formula; space group; case; method; remark; result; observed
La₅Ge₃; P6₃/mcm; -; PET-OMATPES (a learned potential that was trained on r²SCAN), at its own relaxed structure and not DFT's; -; ΔE_f -0.83 eV atom⁻¹; -
B1 LiH; -; -; PBE; -; electronic contribution to the dielectric constant 4.38; electronic permittivity 3.6 (table mostly at 300 K)
Heusler AlTiCo₂; Fm3̄m; -; vdW-DF2; -; spin magnetic moment of Co 0.64 Bohr magnetons; ordered moment 0.35 μB (for Co)
CsCl-type TlBr; Pm3̄m; -; B3LYP; -; T_D 89.3 K; Debye temperature 114.5 K (CsCl type, single crystal, 300 K, from elastic constants, Hill average of single-crystal constants, ultrasonic pulse)
L21 GaFeCo₂; -; -; r2SCAN; -; ΔE_f -0.25 eV atom⁻¹; formation enthalpy -103 kJ/mol (give or take 0.027, at 298 K, by direct synthesis calorimetry)
trigonal CsNO₃; -; -; r2SCAN; -; V/N 17.8 Å³ per atom; volume 18.00 Å³/atom (diffraction)
rock-salt SnTe; Fm-3m; -; HSE06+D3; -; lattice parameter a 6.235 Å; a = 6.29 Å (β, cubic)
Ni2HfGa; Fm-3m; -; r²SCAN+rVV10; -; ΔE_f -0.57 eV atom⁻¹; -
niningerite (MgS); -; -; rVV10; without LO-TO splitting; highest Γ-point phonon frequency 216 cm-1; highest zone-centre phonon 240 cm⁻¹ (infrared spectroscopy)
calcite CaCO3; R-3c; -; HSEsol; -; V/N 12.0 Å³ per atom; volume 12.26 Å³/atom (diffraction)
cubic SnMg₂; -; -; HSE06+D3; -; static k value 20.9; static permittivity 23.75
filled skutterudite CeFe4P12; Im-3; -; vdW-DF-cx; -; bulk modulus B_0 171 GPa; bulk modulus 162 GPa (filled skutterudite, high-pressure X-ray diffraction)
AlSmO₃; Pnma; -; PBE0; 4f levels left out; computed lowest direct bandgap 7.11 eV; -
cubic perovskite NbKO₃; -; -; BLYP; -; V/N 13.4 Å³ per atom; NbKO3 (P4mm): volume 12.98 Å³/atom (diffraction)
TaKO₃; Pm3̄m; -; r²SCANh; -; "C33 476 GPa; C44 111 GPa; C66 111 GPa"; C44 99 GPa (cubic perovskite, single crystal, Brillouin scattering)
chalcopyrite AgAlSe2; I-42d; -; B3LYP; -; ΔE_f -0.88 eV atom⁻¹; -
CdI2-type MgI₂; -; geometry optimized at the r²SCAN+rVV10 level; AFQMC; -; cohesion energy 2.74 eV atom⁻¹; cohesive energy 174.3 kcal/mol (298 K)
RbOs2O6; Fd-3m; -; LDA; -; magnetic moment 0.00 μB per atom; -
perovskite CoKF₃; Pm3̄m; -; r²SCAN+D3; -; lattice parameter a 4.038 Å; a = 4.08 Å (E2_1 (perovskite type))
InTi₂C; P6₃/mmc; -; RPBE; -; V/N 15.6 Å³ per atom; -
CdO; Fm-3m; -; PET-OMat (a learned potential that was trained on PBE), at its own relaxed structure and not DFT's; -; V/N 13.7 Å³ per atom; volume 12.95 Å³/atom (diffraction)
2H-WSe₂; -; geometry optimized at the r²SCAN+rVV10 level; CAM-B3LYP; -; computed lowest direct bandgap 4.19 eV; smallest direct gap 1.71 eV (2H, 77 K, A exciton transition energy, exciton binding not added)
MnSiO₃; P2₁/c; -; vdW-DF2; in its own antiferromagnetic order; magnetic moment 0.00 μB per atom; -
Hg3Se2Br2; C2/m; -; optB88-vdW; -; ΔE_f -0.32 eV atom⁻¹; -
Rh₂Si; Pnma; -; HSEsol; -; spin magnetic moment of Rh 0.24 Bohr magnetons; -
rock-salt KBr; Fm-3m; -; B3LYP; of the electrons alone, at long wavelengths; "refraction index 1.54; linear birefringence 0.000"; refractive index 1.56 (at 587.6 nm, 295 K)
Rb4Ge(P2S6)2; C2/c; -; r2SCAN; -; V/N 28.5 Å³ per atom; volume 27.35 Å³/atom (293 K, diffraction)
spinel MoNa₂O₄; -; -; PBE+U; -; ΔE_f -2.14 eV atom⁻¹; formation enthalpy -1467.7 kJ/mol
CsCl-type MgY; -; -; HSE06; -; V/N 27.8 Å³ per atom; volume 27.20 Å³/atom (diffraction)
Nb₃Se₅Cl₇; P2₁/m; -; B3LYP; it relaxed far from the starting structure; computed electronic band gap 2.76 eV; band gap 1.49 eV (monoclinic, 300 K)
rutile TiO₂; -; -; r²SCAN+D3; -; V/N 10.3 Å³ per atom; volume 10.41 Å³/atom (diffraction)
olivine-type Al₂BeO₄; -; -; vdW-DF3-opt2; -; bulk modulus B_0 222 GPa; bulk modulus 242 GPa (olivine, single crystal, 300 K, isothermal, K' fixed at 4, natural sample, high-pressure X-ray diffraction)